DFT results

According to HSE06@PBE, zinc blende SiC (uniaxial strain ε = +2.4% along [001]) has a calculated band gap Eg of 2.09 eV. Measurements on unstrained SiC (β, sphalerite, F-43m) find a band gap of 2.3 eV (298 K).
At the PBEsol level, hexagonal PtAu [P-6m2] (uniaxial strain ε = +0.5% along [0001]) shows a calculated band gap Eg of 0.00 eV. As measured, unstrained Au0.5Pt0.5 (alloy) has a band gap of 0 eV (metallic, no gap).
At the CHGNet 0.3.0 (machine-learned potential) level, cubic Na2NiF6 [Fm-3m] shows a G_VRH of 12.99 GPa, a polycrystalline Young's modulus (Hill) of 34.91 GPa, a second-order elastic constant C11 of 53.24 GPa, a second-order elastic constant C12 of 29.27 GPa, a second-order elastic constant C44 of 13.70 GPa and a Poisson's ratio from the Hill-averaged bulk and shear moduli of 0.344.
According to PBEsol, orthorhombic Cs3Cl2Br [Immm] (uniaxial strain ε = -2.4% along [100]) has a wavenumber of the lowest-lying optical phonon at the Brillouin zone centre (negative if imaginary) of 40.20 cm⁻¹, an average electronic part of the relative permittivity of 2.566 and a static refractive index n(0) averaged over directions of 1.602.
At the MACE-MPA-0 (machine-learned potential) level, trigonal ordered In0.5Al0.5N [P3m1] (uniaxial strain ε = +0.5% along [0001]) shows an energy relative to the unstrained structure of 0.312 meV per atom and a σ (uniaxial, tension positive) of 1.499 GPa.
According to PBE+D4, orthorhombic In3Al3P3Sb2As [Aem2] (remark: doubtful: it includes the strain energy of another functional's geometry) has a formation enthalpy of -0.24 eV atom⁻¹.
At the r2SCAN level, a 2D slab of ordered HfS0.5Se1.5 shows an electron affinity (EA) of 4.96 eV.
At the LDA level, trigonal ordered Ga0.5Al0.5N [P3m1] (ordered P3m1 structure with 33% unlike-atom pairs) shows a volume per atom of 10.9 Å³/atom.
At the SevenNet-l3i5 (machine-learned potential) level, rhombohedral ScAl5N6 [R3] shows an incompressibility of 180 GPa.
At the PBE level, a sheet of PbBr2 shows an ionization potential (IP) of 7.25 eV.
According to PBEsol, tetragonal Al2Cu [I4/mmm] (external pressure of 9 GPa) has a volume per atom of 13.3 Å³/atom. Measurements on Al2Cu (I4/mcm) at ambient pressure find a volume of 14.96 Å³/atom (diffraction).
At the PET-OMat-S (machine-learned potential) level, In3AlAs4 [Cm] (Cm order with 46% unlike pairs) shows a volume per atom of 27.9 Å³/atom.
According to PBE, orthorhombic W5Mo2 [Fmmm] has a volume per atom of 16.1 Å³/atom.
According to PET-OMat-S (machine-learned potential), monoclinic Li4MgGeO4 [C2/m] has a volume per atom of 9.7 Å³/atom.
At the PET-OMat-S (machine-learned potential) level, tetragonal NiCu2AuSn2 [I4mm] shows a formation enthalpy of -0.09 eV atom⁻¹.
At the PBEsol level, monoclinic ordered WSe1.25Te0.75 [Cm] (remark: doubtful) shows a harmonic mean of the directional hole effective masses of 0.974 mₑ.
According to WC, alpha-Fe2O3 [R-3c] has a magnetic moment per atom of 0.00 μ_B/atom. When it is measured, the saturation moment per atom is 0.002 μB (α (hematite), in a saturating field, along perpendicular to [111], weak ferromagnetic moment of canted antiferromagnet).
According to HSE06, monoclinic Ni3CdGe4O8 [Pm] (remark: not the ground state) has a magnetic moment per atom of 0.38 μ_B/atom.
At the PBE level, ScAg2In [Fm-3m] shows a formation enthalpy of -0.31 eV atom⁻¹.
According to PBE, orthorhombic Al3PAs2 [Imm2] has an incompressibility of 72 GPa.
At the PBE level, L10 NiFe [P4/mmm] shows a magnetic moment per atom of 1.64 μ_B/atom. When Fe0.5Ni0.5 (alloy, Fm-3m) is measured, the saturation moment per atom is 1.65 μB (magnetisation).
According to revTPSS, tetragonal SnH [P42/mmc] has a density of states N(E) averaged over approximately EF ± 0.2 eV of 0.268 states/eV per atom and a mean magnitude of the group velocity on the Fermi surface of 9.710 10⁵ m/s.
According to r2SCANh, monoclinic ordered Mg0.375Cd0.125Zn0.5O [Pm] (uniaxial strain ε = +2% along [001]) has a calculated minimum direct band gap of 2.181 eV.
At the LDA (VWN) level, KPrH2 [P-3m1] (at 1.5 GPa) shows a magnetic moment per atom of 0.64 μ_B/atom.